- WMoSe2Te2 [P3m1], biaxial ε_∥ = -1%, (0001) plane: PBE+rVV10L (remark: doubtful: the k-points may have missed a band edge, or a crossing of bands) mean electron mass 0.45 m_e
- ScTiCo4 [F-43m]: DFT-PBE density of states within about 0.2 eV of the Fermi level 1.077 states/eV per atom
- Li2FeO3 [C2/m]: DFT-PBEsol shortest distance from Li to its first shell of neighbours 1.978 Å, longest distance from Li to its first shell of neighbours 2.140 Å
- L12 Fe3Ga: DFT-r2SCAN volume 12 Å³/atom; vs experiment: volume = 12.67 Å³/atom (diffraction)
- Bi2InN3 [Immm]: DFT-PBEsol density 10.43 g/cm³, mean distance to the nearest neighbour 2.383 Å, lattice constant a 3.463 Å, lattice constant b 5.024 Å, lattice constant c 10.53 Å, mean distance from the Bi site to its 6 nearest neighbours 2.533 Å
- CoNi2Fe2 [I4/mmm], lattice fixed to that of CoNi2Al2: DFT-PBE theoretical band gap 0.0 eV
- YAl3In2N6 [P3m1]: DFT-HSE06 theoretical smallest direct gap 2.783 eV
- Bi2Te3, freestanding sheet: revPBE+D3 electron affinity 4.2 eV
- V4ZnC3 [P63/mmc]: WC+SOC density of states within about 0.4 eV of the Fermi level 0.530 states/eV per atom
- Nb6PtPd [P4/mmm], lattice fixed to that of W6PtPd: RPBE density of states within about 0.2 eV of the Fermi level 1.174 states/eV per atom
- Pd2AuHg [Fm-3m]: DFT (LDA) volume 16 Å³/atom
- GeCSi2O8 [C2]: PW91 theoretical band gap 4.5 eV
- NaAgH2S2 [Pccm]: mBJ (remark: doubtful) hole mass (harmonic mean over directions) 2.442 m_e
- ZrWSn2S4 [P-6m2]: rev-vdW-DF2 theoretical band gap 0.0 eV
- InMo3 [Fm-3m]: DFT-PBEsol bulk modulus 222 GPa
- SnGe3SSe3 [Pm]: DFT-HSE06 theoretical smallest direct gap 1.403 eV
- V12AlSn3 [Pmmm], pressurized to 10 GPa: r²SCAN+rVV10 (remark: doubtful) density of states within about 0.4 eV of the Fermi level 1.110 states/eV per atom
- TaRe3S4Te4 [R3m]: DFT-r2SCAN density of states within about 0.4 eV of the Fermi level 0.387 states/eV per atom
- Mg2FeClBr5 [P3m1]: DFT-r2SCAN net moment 0.4 μB/atom
- SiO2 [Pna21], under uniaxial strain of -2.25% in the [001] direction: Tersoff (force field) volume 16 Å³/atom; vs experiment: unstrained SiO2 (P3221): volume = 13.03 Å³/atom (diffraction)
- NaPO3 [R-3c]: HSE06@PBE theoretical band gap 5.5 eV
- SrVP2 [Cmce]: PET-OMat-S (machine-learned potential) lowest optical phonon at the zone centre (negative if imaginary) -35.18 cm⁻¹
- In2SeS, freestanding sheet, -1.2% in-plane biaxial strain: DFT-PBEsol (remark: without LO-TO splitting) top optical phonon 281 cm-1
- Pb2SnNb3O9 [P-3m1]: r²SCAN+SOC density of states within about 0.4 eV of the Fermi level 0.402 states/eV per atom
- 4H(b)-TaSe2: PBE+D3(BJ) lattice constant a 3.430 Å, lattice constant c 24.61 Å, density 8.980 g/cm³, mean distance to the nearest neighbour 2.595 Å; vs experiment: a = 3.46, c = 25.18 Å (diffraction); TaSe2 (α): density = 8.6 g/cm³
- SnWO5 [Pmc21], under uniaxial strain of -2% in the [001] direction: DFT-r2SCAN theoretical band gap 1.8 eV
- orthorhombic LiMgN, biaxial ε_∥ = -1.5%, (100) plane: DFT (LDA) theoretical band gap 2.3 eV; vs experiment: unstrained LiMgN (alloy, Fm-3m): band gap = 3.2 eV (photoacoustic spectroscopy)
- Rb2S3 [Cmc21]: SevenNet-l3i5+D3(BJ) (machine-learned potential) volume 29 Å³/atom; vs experiment: volume = 30.28 Å³/atom (diffraction)
- VWN2 [Pmm2], biaxial ε_∥ = +1.6%, (001) plane: DFT-PBEsol density of states within about 0.2 eV of the Fermi level 0.480 states/eV per atom, energy relative to the unstrained cell 12.30 meV/atom, mean in-plane stress, positive in tension 13.25 GPa
- Ni7Al2Ga2 [P-6m2], biaxial ε_∥ = -3%, (0001) plane: DFT-PBE volume 12 Å³/atom
- alpha-PbO2-type SnO2 [Pbcn]: DFT-r2SCAN elastic Debye temperature 526.0 K; vs experiment: SnO2 (P42/mnm): Debye temperature = 570 K
- Ga2SeS, freestanding sheet, +2% in-plane biaxial strain: HSE06@PBE theoretical band gap 2.4 eV